GGA-PBEsol run on (010)-oriented WSiGe surface in Pmmn, 4.0 Å thick film finished: work function φ = 4.55 eV
GGA-PBE run on (110)-oriented molybdenum surface, 11.2 Å thick film finished: work function φ = 4.49 eV [experiment: work function = 4.95 eV ((110) face)]